Within PBEsol, ordered BaZnSi0.5Ge0.5 (P-6m2) is found to have a (ρλ)_ab of 36.10 10⁻¹⁶ Ω m², a c-axis resistivity–mean free path product of 97.99 10⁻¹⁶ Ω m², a Poisson's ratio (Voigt–Reuss–Hill average) of 0.226, a longitudinal sound velocity v_l (polycrystalline) of 4.097 km s⁻¹, a transverse elastic wave velocity in the polycrystal of 2.437 km s⁻¹ and a Debye temperature derived from elastic moduli of 270.3 K.
Within r2SCAN, CsRhSe2 (R3m) is found to have a calculated lowest direct band-gap energy E_dir of 1.309 eV.
Y3PSe2 (P-3m1) was studied in PET-OMat-S (machine-learned potential), where its ΔH_f equals -1.80 eV atom⁻¹.
BaZnGa2Ge (I-4m2) was studied in PBEsol, where its electronic density of states near the Fermi level (within about 0.2 eV) equals 0.333 states/eV per atom, its G_Hill equals 27.46 GPa, its aggregate Young's modulus Y (VRH) equals 70.80 GPa, its stiffness matrix element C11 equals 79.91 GPa, its stiffness matrix element C12 equals 44.67 GPa and its stiffness matrix element C13 equals 40.40 GPa.
SrCa2LaNi (P4/mmm) (under biaxial strain of -0.75% in the (100) plane) was studied in vdW-DF-cx, where its electronic density of states near the Fermi level (within about 0.2 eV) equals 0.764 states/eV per atom, its ΔE vs. the undeformed cell equals 0.804 meV per atom and its avg. in-plane stress (+ = tension) equals -0.494 GPa.
Within r2SCAN, Cs2Pd2PtSe4 (Fmmm) is found to have a lowest optical-branch frequency at the BZ center (negative for an imaginary mode) of 45.39 cm^-1, an ε_∞ (isotropic average) of 6.420 and an isotropically averaged refractive index n(λ → ∞) of 2.534.
Within LDA, LiMgPdSn-type VFeCoSi is found to have a magnetization M of 0.46 μB/atom. When VFeCoSi (alloy, Fm-3m) is measured, the saturation moment per atom is 0.525 μB (film, 10 K, saturation magnetisation).
Within PET-MAD-S 1.6 (machine-learned potential), Ba2SrPbTeS3 (Pm) is found to have an atomic volume of 32.5 A^3/atom.
Within r2SCAN, ordered In0.4Ga0.6P0.8Sb0.2 (R3m) (+1.6% biaxial strain parallel to (0001), zero out-of-plane strain) (remark: without LO-TO splitting) is found to have a top zone-centre optical mode of 357 cm^-1.
Within PBEsol, Sc2TiN2 (R-3m) (fixed Sc2ZrN2 cell) is found to have an avg. NN distance r_NN of 2.187 angstrom and a mean distance between the titanium site and the 6 closest atoms of 2.215 angstrom.
V4Rh4Ga2BiSb (I-4) (on the lattice of Nb4Rh4Ga2BiSb) was studied in r2SCAN+rVV10, where its calculated bandgap equals 0.48 eV.
Within r2SCAN, V3IrRh2 (C2/m) is found to have a mean distance between the rhodium site and the 12 closest atoms of 2.674 angstrom.
CaRhO6Br (P312) was studied in RPA@r2SCAN, where its ΔH_f equals -0.83 eV atom⁻¹.
Na3InI2Cl4 (P-1) (under biaxial strain of +3% in the (001) plane) was studied in HSE06 (remark: without LO-TO splitting), where its top zone-centre optical mode equals 216 cm^-1.
PtAu (Pmmn) was studied in SG4, where its calculated bandgap equals 0.00 eV. Experimentally, Au0.5Pt0.5 (alloy) has a band gap of 0 eV (metallic, no gap).
SbGa3Se4TeS (Cm) was studied in r2SCAN (remark: doubtful: the cell and its end members may not have kept one structure), where its mixing energy relative to SbGa3Se4Te2 and SbGa3Se4S2 in the Cm structure equals 22.14 meV per atom.